Computed values

spinel Co3O4 by r2SCAN (remark: not the ground state) → maximum site-projected spin moment 2.537 μ_B [experimental value: ordered moment = 3.02 μB (normal spinel, for Co)]
Cd2MnSeTe2 (Imm2, no. 44), -3% biaxial strain in the (001) plane, other dimensions held by PBEsol → maximum site-projected spin moment 4.192 μ_B, E(ε) − E(0) 18.75 meV atom⁻¹, average of the two in-plane principal stresses (tension taken as positive) -3.451 GPa
Co8Ga4Ni3V (R-3m, no. 166) by PBE → maximum site-projected spin moment 1.260 μ_B
MnRb2Te2 (Ibam, no. 72), at 4 GPa by PBEsol+U → maximum site-projected spin moment 4.381 μ_B
MnSe (P63/mmc), +1% uniaxial strain along [0001] by PBEsol → maximum site-projected spin moment 3.862 μ_B, E(ε) − E(0) 0.495 meV atom⁻¹, uniaxial stress (+ tensile, − compressive) 1.006 GPa
CoS6Sr2W (Fm-3m, no. 225), at 4 GPa by LDA → maximum site-projected spin moment 0.789 μ_B
Al2EuSi2 (P-3m1, no. 164), +0.5% uniaxial strain along [0001] by PBE → maximum site-projected spin moment 6.502 μ_B, E(ε) − E(0) 0.099 meV atom⁻¹, uniaxial stress (+ tensile, − compressive) 0.420 GPa
CeOPRu (P4/nmm, no. 129), at 10 GPa by LDA → maximum site-projected spin moment 0.270 μ_B
Ca2Co3Sb4 (I4/mmm, no. 139) by PBE → maximum site-projected spin moment 0.960 μ_B
F6NiSr2 (Cmce, no. 64) by PBE+U → maximum site-projected spin moment 1.840 μ_B
CoF2 (P42/mnm) by r2SCAN (remark: not the ground state) → maximum site-projected spin moment 2.703 μ_B [experimental value: ordered moment = 2.57 μB (for Co, at a low temperature)]
Mn2O7Y2 (Fd-3m, no. 227), spins ferromagnetic by TPSS → maximum site-projected spin moment 2.535 μ_B
CoO4SiTl2 (Pc, no. 7) by PBE+U → maximum site-projected spin moment 2.700 μ_B
NiSbSc (F-43m, no. 216), on the lattice of ScPtSb by LDA → maximum site-projected spin moment 0.000 μ_B
Al2FeLa3O9 (P4/mmm, no. 123) by PBE (remark: doubtful) → maximum site-projected spin moment 2.119 μ_B
BFNi2O3 (Pnma, no. 62) by PBE+U → maximum site-projected spin moment 1.810 μ_B